Calculated properties

* intermetallic AuCdIn8 [C222]: DFT (PBEsol) enthalpy of formation -0.04 eV per atom
* titanium tin telluride (TiSnTe4) [P2/m]: rev-vdW-DF2 volume per atom 29.8 Å³ per atom
* magnesium cadmium zinc oxide (Mg2CdZn3O6) [P3m1]: PBE+D3 electron effective mass 0.22 m_0
* CuAu-ordered Ga2PAs: GFN1-xTB (tight binding) C44 42.31 GPa, polycrystalline Poisson's ratio ν (Hill average) 0.272, theoretical Vickers hardness (H_v, empirical model) 5.115 GPa, aggregate compressional wave velocity V_P 4.960 km/s, aggregate shear-wave velocity V_S 2.776 km/s, Debye temperature from elastic constants 322.7 K
* InGaPSb [P3m1], keeping the InGaAsSb lattice: PET-OMAD-S (machine-learned potential) bulk modulus 41 GPa
* CuGaF4 [R-3m]: DFT (PBE) enthalpy of formation -1.91 eV per atom
* Li5ClBr4 [I4/mmm]: PBEsol+D3 volume per atom 18.9 Å³ per atom
* TaNbC2 [P-6m2], +0.8% biaxial strain in the (0001) plane: SevenNet-l3i5 (machine-learned potential) frequency of the lowest Γ-point optical mode (negative values denote imaginary frequencies) 143.0 cm⁻¹
* InGaAl2Sb4 [Pm], -1.5% uniaxial strain along [001]: DFT (PBEsol) cell parameter a 7.628 angstrom, cell length b 4.441 angstrom, c lattice constant 7.533 angstrom, volumetric mass density 4.988 g/cm^3, average distance from each atom to its closest neighbor 2.669 angstrom, distance from aluminum to the closest atom in its first coordination shell 2.655 angstrom
* ruthenium manganese sulfide (RuMn3S8) [R-3]: DFT (PBE) magnetization M 0.25 Bohr magnetons per atom
* molybdenum phosphide (MoP) [P63/mmc]: DFT (PBEsol) volume per atom 14.1 Å³ per atom; vs experiment: MoP (P-6m2): volume 14.35 Å³/atom (diffraction)
* Pb2SiGe3 [P3m1], +1% biaxial strain in the (0001) plane: PET-OMat-S (machine-learned potential) E_strained − E_unstrained 1.653 meV atom⁻¹, average in-plane stress (tensile positive) 0.889 GPa
* HfSi5C6 [P3m1]: DFT (PBE) (remark: doubtful: it includes the strain energy of another functional's geometry) enthalpy of formation -0.18 eV per atom
* NbCSi [Fdd2], at p = 1.5 GPa: DFT (PBE) cell parameter a 5.196 angstrom, c lattice constant 7.563 angstrom, volumetric mass density 6.089 g/cm^3, average distance from each atom to its closest neighbor 2.045 angstrom
* intermetallic Ta3Mo2 [Fmmm]: DFT (PBEsol) volumetric mass density 14.66 g/cm^3, average distance from each atom to its closest neighbor 2.719 angstrom, cell parameter a 3.206 angstrom, cell length b 4.607 angstrom, c lattice constant 22.54 angstrom, ⟨d_NN⟩ (Ta site, 8-fold coordination) 2.809 angstrom
* lanthanum tantalum oxide (LaTaO4) [P2/c], +0.5% uniaxial deformation along [001]: DFT (PBEsol) volume per atom 13.6 Å³ per atom; vs experiment: unstrained LaTaO4 (Cmc21): volume 13.72 Å³/atom (diffraction)
* Cu [Fm-3m]: r2SCAN meta-GGA volume per atom 11.5 Å³ per atom; vs experiment: volume 11.81 Å³/atom (diffraction)
* Ge3Si3N8 [R3]: MACE-MPA-0 (machine-learned potential) volume per atom 10.7 Å³ per atom
* potassium sodium chloride (K4NaCl5) [C2/m], (001)-plane biaxial strain: -1%: SevenNet-l3i5+D3(BJ) (machine-learned potential) volume per atom 28.4 Å³ per atom
* Pt4GeSi [P-6m2]: DFT (PBE) enthalpy of formation -0.32 eV per atom
* Zr3NbN4 [I4/mmm]: optB88-vdW (remark: doubtful: it includes the strain energy of another functional's geometry) enthalpy of formation -1.81 eV per atom
* calcium aluminum hafnium oxide (CaAl2HfO6) [R32]: HSE06@PBE calculated electronic band gap 5.79 eV
* PbHfO2S [P4/mmm]: LAK enthalpy of formation -2.33 eV per atom
* GeSi3 [Pm]: MACE-MPA-0 (machine-learned potential) volume per atom 21.1 Å³ per atom